Calculated properties

rock-salt LiH, +3% uniaxial strain along [110] by HSE06@PBE → calculated Eg^dir 3.956 eV
M-YTaO4 [C2/c] by HSE06@PBE → calculated Eg^dir 6.114 eV [experiment: band gap = 5.0 eV (transmittance)]
ZnCuTe2 [P4/mmm] by PBEsol → D_calc 7.553 g cm⁻³, mean nearest-neighbour distance 2.763 Å, lattice parameter a 3.907 Å, lattice parameter c 5.533 Å, mean distance d_avg of the 6 nearest atoms from the Cu site 2.764 Å
Ru5Ir [R32], -3% uniaxial strain along [11-20] by r2SCAN → mean transverse normal strain 0.779 %